DFT results

| Compound | Symmetry | System | Theory | Remark | Result | experiment |
|---|---|---|---|---|---|---|
| Zn7S4Se3 | #160 | (0001) in-plane biaxial strain of +2.4% | GGA-PBEsol | - | unit cell dimension a 3.966 Å; length of lattice vector c 65.48 Å; density ρ 4.595 g/cm3; average distance from each atom to its closest neighbor 2.370 Å; shortest bond length from Se to its first coordination sphere 2.434 Å; longest center-to-vertex distance in the Se coordination polyhedron 2.446 Å | - |
| ZnAg2SiSe4 | #5 | I-4 ordered phase | MACE-MPA-0+D3(BJ) (machine-learned potential) | - | cell volume per atom 23.8 Å³ per atom | - |
| ordered Ta0.4Nb0.6N | #187 | (0001) in-plane biaxial strain of +0.8% | PET-OMat-S (machine-learned potential) | - | strain energy 3.138 meV atom⁻¹; average in-plane stress (tensile positive) 5.657 GPa | - |
| As2S3 | - | atomically thin sheet, uniaxial strain of +2% in the sheet plane, transverse to the shortest primitive vector | PBEsol+D3 | - | VBM depth below vacuum 5.56 eV | - |
| Na3TaSe4 | I-43m | - | PET-OMat-S (machine-learned potential) | - | E_form -0.98 eV per atom | - |
| Ti2CuAl intermetallic | #65 | external pressure of 2 GPa | r²SCAN | - | cell volume per atom 14.9 Å³ per atom | - |
| rock-salt ScN | #225 | (001) in-plane biaxial strain of +0.8% | PET-MAD-S 1.6 (machine-learned potential) | - | strain energy 1.973 meV atom⁻¹; average in-plane stress (tensile positive) 3.521 GPa | - |
| ordered GaTe0.5Se0.5 | #186 | +3% biaxial (0001) strain at constant perpendicular cell length | PBE+D3(BJ) | - | minimum optical phonon frequency ω_min at the Γ point (imaginary modes negative) 16.64 cm⁻¹ | - |
| Bi2Te2Se | - | atomically thin sheet, +0.75% in-plane biaxial strain | PBE+rVV10L | - | VBM depth below vacuum 5.54 eV | - |
| gallium phosphide (GaP) | #166 | (11-20) in-plane biaxial strain of -1% | GGA-PBEsol | doubtful | electron effective mass 0.27 m_e | GaP (F-43m): electron mass = 0.25 m_e (n-type, cyclotron mass, B along [100], pulsed-field cyclotron resonance) |
| hcp Cu | - | +1.6% biaxial (0001) strain at constant perpendicular cell length | GGA-PBEsol | - | average distance from each atom to its closest neighbor 2.537 Å; shortest bond length from Cu to its first coordination sphere 2.537 Å; longest center-to-vertex distance in the Cu coordination polyhedron 2.564 Å | - |
| 3R-MoS2 | R3m | +1.6% uniaxial strain along [11-20] | DFT-LDA | - | cell volume per atom 17.0 Å³ per atom | unstrained MoS2 (R3m): volume = 17.68 Å³/atom (diffraction) |
| orthorhombic tridymite (SiO2) | #20 | under uniaxial strain of +1.5% in the [100] direction | WC | - | cell volume per atom 14.2 Å³ per atom | unstrained SiO2 (C2221): volume = 15.08 Å³/atom (diffraction) |
| lithium cobalt manganese oxide (Li5CoMn2O8) | #5 | - | r²SCAN | - | maximum atom-resolved spin moment 2.870 μB | - |
| InGa4P5 | Imm2 | - | DFT-LDA | - | cell volume per atom 20.7 Å³ per atom | - |
| 1T-SnSe2 | P-3m1 | -2% uniaxial strain along [1-100] | PBE+D3(BJ) | without LO-TO splitting | highest phonon wavenumber at q = 0 (without LO–TO splitting) 245 cm⁻¹ | - |